DFT results

formula & symmetry & system & method & remark & result & experiment \\
\hline
Sr$_2$MnO$_2$Cl$_2$ & #139 & - & DFT-r2SCAN & - & net magnetic moment μ 0.71 Bohr magnetons per atom & - \\
Cd3HgTe4 & Pmm2 & - & DFT (LDA) & - & E$_f$ -0.31 eV atom⁻¹ & - \\
TlLaTe$_2$ & #160 & - & DFT-HSE06 & - & calculated E$_g$ (direct) 2.454 eV & - \\
MoNi & #51 & keeping the MoPt lattice & MACE-MPA-0 (machine-learned potential) & without LO-TO splitting & highest-frequency Γ mode without LO–TO splitting 141 1/cm & - \\
NaTbO$_2$ & #141 & - & PBEsol+SOC & - & net magnetic moment μ 1.48 Bohr magnetons per atom & - \\
SrMgF$_4$ & #88 & - & DFT-r2SCAN & doubtful: the cell is unstable against strain in DFT & elastic stiffness constant C$_{11}$ 103.5 GPa; elastic stiffness constant C$_{12}$ 62.42 GPa; elastic stiffness constant C$_{13}$ 40.74 GPa; elastic stiffness constant C$_{33}$ 94.95 GPa; elastic stiffness constant C$_{44}$ 21.76 GPa & - \\
HfSn2Se6 & R-3 & +3.6% uniaxial strain along [11-20], other dimensions held & rev-vdW-DF2 & - & density of states within about 0.2 eV of the Fermi energy 0.314 states/eV per atom; ΔE vs. the undeformed cell 9.166 meV per atom; applied uniaxial stress (σ > 0 for tension) 2.849 GPa & - \\
NaZnP & #194 & - & SCAN & doubtful & CBM effective mass 0.16 m_0 & - \\
SnSi$_5$C$_6$ & #156 & -2.4% biaxial (0001) strain at constant perpendicular cell length & DFT-HSE06 & - & calculated band gap E$_g$ 1.28 eV & - \\
Hf$_2$TiN$_2$ & #166 & under +3.38% shear between [0001] and [1$\bar{1}$00] & DFT-PBEsol & - & calculated band gap E$_g$ 0.00 eV & - \\
YZr$_2$N$_3$ & #164 & - & optB88-vdW & - & E$_f$ -2.24 eV atom⁻¹ & - \\
GeMo3C3Sn & Amm2 & - & DFT-HSE06 & - & density of states within about 0.2 eV of the Fermi energy 0.214 states/eV per atom & - \\
Ga$_2$SeS & #160 & uniaxially strained by +1% along [1$\bar{1}$00] & DFT (LDA) & - & ΔE vs. the undeformed cell 0.690 meV per atom; applied uniaxial stress (σ > 0 for tension) 1.030 GPa & - \\
MgW$_4$AlC$_2$ & #187 & - & DFT-PBEsol & without LO-TO splitting & highest-frequency Γ mode without LO–TO splitting 685 1/cm & - \\
Li$_6$H$_5$F & #12 & - & PET-OMAD-S (machine-learned potential) & - & Voigt–Reuss–Hill shear modulus 44.04 GPa; aggregate Young's modulus Y (VRH) 101.2 GPa; frequency of the highest optical mode at Γ in the computed cell 1045 1/cm; excess enthalpy over a mechanical mixture of Fm$\bar{3}$m LiF and Fm$\bar{3}$m LiH 12.48 meV per atom; Poisson's ratio ν$_H$ in the Hill approximation 0.149; v$_L$ (polycrystal) 9.645 km s⁻¹ & - \\
BaNiSi$_2$ & #160 & - & DFT-r2SCAN & - & mean atomic volume 20.8 Å³ per atom & - \\
Ca$_2$Zn$_4$SiGe$_3$ & #38 & - & DFT-r2SCAN & - & density of states within about 0.4 eV of the Fermi energy 0.226 states/eV per atom; frequency of the highest optical mode at Γ in the computed cell 364.0 1/cm & - \\
MoWSi$_4$ & #65 & keeping the MoWGe$_4$ lattice & rev-vdW-DF2 & - & density of states within about 0.2 eV of the Fermi energy 0.168 states/eV per atom & - \\
K$_3$RbAg$_2$Sb$_2$ & #6 & - & DFT-PBEsol & - & wavenumber of the lowest-lying optical phonon at the Brillouin zone centre (negative if imaginary) 54.62 1/cm & - \\
FePd & #141 & - & DFT-r2SCAN & - & density of states within about 0.2 eV of the Fermi energy 0.903 states/eV per atom; average Fermi velocity 3.138 10⁵ m/s; electron spin polarization in an energy window around E$_F$ -72.53 %; maximum site-projected spin moment 3.280 μ_B & FePd (P4/mmm): ordered moment 3.01 μB (powder, for Fe, neutron diffraction at room temperature) \\
Ca2PtAu3 & R-3m & on the lattice of Ca2PtNi3 & DFT-PBEsol & - & density of states within about 0.2 eV of the Fermi energy 0.434 states/eV per atom; direction-averaged Drude plasma frequency 4.596 eV; intraband plasma frequency ω$_p$ (E ∥ ab) 4.805 eV; unscreened plasma frequency along c 4.147 eV; direction-averaged ρλ 12.70 10⁻¹⁶ Ω m²; bulk resistivity × MFP, basal plane 11.72 10⁻¹⁶ Ω m² & - \\
Ba2AuN & R-3m & - & DFT (LDA) & - & E$_f$ -0.64 eV atom⁻¹ & - \\
BaSnF6 (barium hexafluorostannate) & Fm-3m & - & DFT-r2SCAN & - & cell length a 9.119 Å; density ρ 3.242 g/cm3; mean distance to the closest neighbouring atom 2.049 Å; shortest bond length from Ba to its first coordination sphere 2.587 Å; longest Ba bond length in the first coordination shell 2.587 Å & - \\
Cu$_2$Al$_2$Se$_3$S & #6 & - & DFT-PBEsol & - & v$_L$ (polycrystal) 2.420 km s⁻¹; speed of sound (shear waves, polycrystal) 1.310 km s⁻¹; θ$_D$ from elastic constants 150.6 K & - \\